Simulation summary

Within GFN1-xTB (tight binding), SbB5N6 [P3m1] is found to have a V/N of 7.4 Å^3/atom.

LiInV2O7 [C2] was studied in PBE+U, where its V/N equals 13.9 Å^3/atom.

cristobalite-type BAsO4 [I-4] (+1% uniaxial strain along [110]) was studied in PET-OMAD-S+D3(BJ) (machine-learned potential), where its V/N equals 11.4 Å^3/atom. When unstrained BAsO4 (I-4) is measured, the volume is 11.26 Å³/atom (diffraction).

Within MACE-MPA-0 (machine-learned potential), Sr2ZrRuO6 [I4/m] is found to have a V/N of 13.5 Å^3/atom.

Within PET-OMat-S (machine-learned potential), TaNb4N5 [P-6m2] (+0.5% biaxial strain in the (0001) plane) is found to have a V/N of 11.2 Å^3/atom.

A15 trichromium silicide (-1% biaxial strain in the (110) plane) was studied in PET-OMat-S (machine-learned potential), where its V/N equals 11.3 Å^3/atom. In the lab, unstrained Cr3Si (Pm-3n) shows a volume of 11.81 Å³/atom (diffraction).

Within PBE, Li2PbNb2O7 [I4/mmm] is found to have a V/N of 12.2 Å^3/atom.

Within PBE, SiSn [R-3m] is found to have a V/N of 27.8 Å^3/atom.

Within vdW-DF-cx, PtSnSe4 [P-3m1] (+0.75% biaxial strain in the (0001) plane) is found to have a V/N of 23.5 Å^3/atom.

Within PBEsol, TiSi2C3 [P3m1] (-1.5% biaxial strain in the (0001) plane) is found to have a V/N of 11.0 Å^3/atom.

Within r2SCAN, GaAlIn2Sb3As [Cm] is found to have a V/N of 30.3 Å^3/atom.

Si5Ge4Sn [R3m] (-1.6% biaxial strain in the (0001) plane) was studied in GFN1-xTB (tight binding), where its V/N equals 23.2 Å^3/atom.

GeSiP2 [P3m1] (at 1 GPa) was studied in rVV10, where its V/N equals 23.0 Å^3/atom.

wurtzite CdS [P63mc] (+1% uniaxial strain along [11-20]) was studied in PET-MAD-S 1.6 (machine-learned potential), where its V/N equals 25.4 Å^3/atom. Measurements on unstrained CdS (P63mc) find a volume of 25.12 Å³/atom (diffraction).

antiperovskite PbCa3O [Pm-3m] (at 3 GPa) was studied in rSCAN, where its V/N equals 21.7 Å^3/atom. As measured, PbCa3O (Pm-3m) at ambient pressure has a volume of 22.77 Å³/atom (diffraction).

MnGeO3 [R3c] (at 10 GPa) was studied in PBEsol+U (remark: not the ground state), where its V/N equals 9.7 Å^3/atom. When MnGeO3 (Pbca) at ambient pressure is measured, the volume is 12.07 Å³/atom (diffraction).

Within PBEsol, Ti4Al2CN [P-3m1] is found to have a V/N of 13.3 Å^3/atom.

Within PBE, Nb [Im-3m] is found to have a V/N of 18.2 Å^3/atom. When it is measured, the volume is 18.07 Å³/atom (diffraction).

Within PBE, AgK2SbI6 [Fm-3m] (at 2 GPa) is found to have a V/N of 39.9 Å^3/atom.

Within PBE+SOC, ZrSiC2 [P63mc] is found to have a V/N of 13.5 Å^3/atom.

Ag3Cu2NiSn2 [Pm] (-1.5% biaxial strain in the (001) plane) was studied in PET-OMat-S (machine-learned potential), where its V/N equals 16.5 Å^3/atom.

beta′-ZnAg [Pm-3m] was studied in PET-OMAD-S (machine-learned potential), where its V/N equals 15.1 Å^3/atom. Experiment gives it a volume of 15.72 Å³/atom (diffraction).

Within PBE, AsNbO4 [Pmn21] is found to have a V/N of 17.1 Å^3/atom.

MoWSe4 [P-3m1] (+0.5% biaxial strain in the (0001) plane) was studied in GFN1-xTB (tight binding), where its V/N equals 19.5 Å^3/atom.